Simulation summary

With r2SCAN+rVV10, we obtain for Li2PtTe (space group F-43m) a theoretical density of 8.64 g/cm³, an energy above the lowest-energy combination of other phases of 247 meV per atom, a cohesive energy E_c of 3.63 eV per atom and a density of states at the Fermi level of 0.10 per eV per atom.
Calculations on LuAlSe3 (space group Pnma) with r2SCAN+rVV10 yield a theoretical density of 5.32 g/cm³, an energy above the lowest-energy combination of other phases of 7 meV per atom and a cohesive energy E_c of 4.83 eV per atom.
With DFT (r2SCAN), we obtain for ScAlSi (space group P4/nmm) a magnetic moment per atom of 0.00 Bohr magnetons per atom.
With r2SCAN+rVV10, we obtain for K2ReBr6 (space group I4/m) a magnetic moment per atom of 0.00 Bohr magnetons per atom.
Calculations on Cs2ThO3 (space group P6_3/mcm) with r2SCAN+rVV10 yield a calculated electronic band gap of 3.89 eV.
With DFT-PBE, we obtain for ZrBr2 (space group P-3m1) an average volume per atom of 28.7 Å3/atom.
With DFT (r2SCAN), we obtain for KVO3·H2O (space group Pnma) a magnetic moment per atom of 0.00 Bohr magnetons per atom.
Calculations on LaTaO4 (space group P2/c) with DFT-PBE yield an E_form of -3.23 eV per atom.
With DFT (r2SCAN), we obtain for NiMnS2 (space group R3m) a site magnetic moment (max.) of 3.94 Bohr magnetons, a μ_0M_s of 0.48 T, an absolute value of the spin polarization at E_F of 70 % and an energy by which FM order is favored over the best competing order of 15 meV per magnetic atom.
With DFT (r2SCAN), we obtain for Sr2Mn4GeP3 (space group P4/mmm) an E_form of -0.86 eV per atom.
Calculations on BaLuScO4 (space group C2/m) with DFT-PBEsol yield a calculated E_g (direct) of 3.86 eV.
With PBEsol+DMFT at 600 K, we obtain for inverse trirutile Cr2WO6 (space group P4_2/mnm) (double counting: following, kelvin: 600) a proportion of states on the magnetic ions at that gap's poorer edge of 28 %.
With DFT (r2SCAN), we obtain for ordered Sn2.5Ge0.5As2 (space group P3m1) an average volume per atom of 29.9 Å3/atom.
Calculations on ZrH (space group Pm-3) with DFT-PBEsol yield a theoretical density of 6.36 g/cm³ and a density of states at the Fermi level of 0.28 per eV per atom.
With DD-RSH-CAM with spin-orbit coupling, we obtain for Mg4TeSe3 (space group I-42m) a calculated electronic band gap of 3.92 eV.
Calculations on SbAs (space group P2_13) with r2SCAN+rVV10 yield an average volume per atom of 28.1 Å3/atom. Measurements on SbAs (R-3m) find a volume of 25.35 Å³/atom (diffraction).
With optB86b-vdW, we obtain for RbReO4 (space group I-42m) a calculated electronic band gap of 4.20 eV.
Calculations on VMoBr6 (space group P4_2/m) with DFT (r2SCAN) yield an average volume per atom of 31.9 Å3/atom.
Calculations on Lu4Cu3ZnO12 (space group Pm) with DFT (r2SCAN) yield a theoretical density of 8.18 g/cm³, an energy above the lowest-energy combination of other phases of 89 meV per atom, a cohesive energy E_c of 5.50 eV per atom and a density of states at the Fermi level of 0.08 per eV per atom.
Calculations on AlB3O6 (space group C2) with diffusion Monte Carlo on cohesion (with LDA's fixed nodes) yield a DMC cohesive energy of 6.61 eV per atom.
Calculations on ordered Cs0.5Li0.5F (space group C2/c) with r2SCAN+rVV10 yield an E_form of -3.06 eV per atom.
Calculations on TiSBr (space group Pmmn) with r2SCAN+rVV10 yield an E_form of -1.55 eV per atom.
With hybrid DFT (HSE06), we obtain for KLuCl4 (space group P2/c) a calculated electronic band gap of 6.74 eV.
Calculations on BaMn3O4 (space group Ama2) with r2SCAN+U yield an average volume per atom of 15.5 Å3/atom.